DFT results

[HSE06] Sc4CS3 (I4/mmm): volume = 16.4 Å³/atom
[r2SCAN] CoPtGe2Si2 (R-3m): volume = 15.2 Å³/atom
[r2SCAN] palladium monotelluride (R3m): volume = 22.7 Å³/atom [expt.: PdTe (P63/mmc): volume 21.17 Å³/atom (diffraction)]
[r2SCAN] Ta3NbAsN3 (Cm): volume = 12.4 Å³/atom
[MS-PBEl] MgZn2SeTe2 (P3m1), +3.6% uniaxial strain along [0001]: volume = 29.1 Å³/atom
[rev-vdW-DF2] Cs2TaSCl5 (I4mm): volume = 30.1 Å³/atom
[r2SCAN+D3(BJ)] YScO3 (Imma): volume = 12.4 Å³/atom
[SevenNet-0 (machine-learned potential)] Sr2CaPt3Si6 (C2/m): volume = 20.0 Å³/atom
[r2SCAN] Mg3BeS2Se2 (R3m): volume = 22.3 Å³/atom
[optB88-vdW] hafnium disilicide (P6422): volume = 16.5 Å³/atom [expt.: HfSi2 (Cmcm): volume 16.23 Å³/atom (diffraction)]
[HSE06] KYS2 (R-3m), +2% biaxial strain in the (11-20) plane: volume = 26.7 Å³/atom [expt.: unstrained KYS2 (R-3m): volume 25.54 Å³/atom (293 K, diffraction)]
[HSE06] ScKSe2 (R3m): volume = 28.7 Å³/atom
[PBEsol] Na2LiAs (P63/mmc): volume = 21.4 Å³/atom
[PBEsol] CdZnS2 (P-4m2), +1.6% uniaxial strain along [001]: volume = 21.9 Å³/atom
[HSE06] CaSn2Pb2S5 (Imm2): volume = 25.3 Å³/atom
[r2SCAN+SOC] LaCu4Ga (Cmmm): volume = 16.1 Å³/atom
[r2SCAN] K3NaSiCN4 (Cm): volume = 18.9 Å³/atom
[HSE06] Y2LuCrO (P4/mmm), at 15 GPa: volume = 18.6 Å³/atom
[MACE-MPA-0 (machine-learned potential)] Li2BeSnTe4 (I-4): volume = 29.8 Å³/atom
[PBEsol] L12 NiPt3: volume = 14.0 Å³/atom
[SevenNet-l3i5 (machine-learned potential)] Mg6InSn (P4/mmm): volume = 22.7 Å³/atom
[r2SCAN+rVV10] In2Al4Se3S3 (Cm): volume = 25.2 Å³/atom
[TM] Ir3In2Al (P4/mmm), +2.4% biaxial strain in the (001) plane: volume = 15.8 Å³/atom
[PBEsol] Pb2MgSn3Se6 (C2/m): volume = 26.3 Å³/atom